formula; space group; system; method; result; observed
rhombohedral ordered AlP0.2As0.8; R3m; using the Ga5PAs4 cell parameters; r2SCAN+D3(BJ); calculated minimum direct band gap 2.618 eV; -
trigonal lithium vanadium disulfide (LiVS2); P-3m1; -; DFT-PBEsol; atomic volume 14.3 Å³/atom; volume 15.19 Å³/atom (diffraction)
monoclinic NiO5S2; C2/c; -; PBE+U; atomic volume 12.9 Å³/atom; -
beta-carborundum; -; -; DFT-PBEsol; "G_VRH 187.1 GPa; Young's modulus (Voigt–Reuss–Hill average) 437.8 GPa; C11 389.1 GPa; C12 137.0 GPa; C44 243.8 GPa"; shear modulus 191 GPa (β), Young's modulus 420 GPa (β), C11 390 GPa (cubic), C12 132 GPa (give or take 10), C44 236 GPa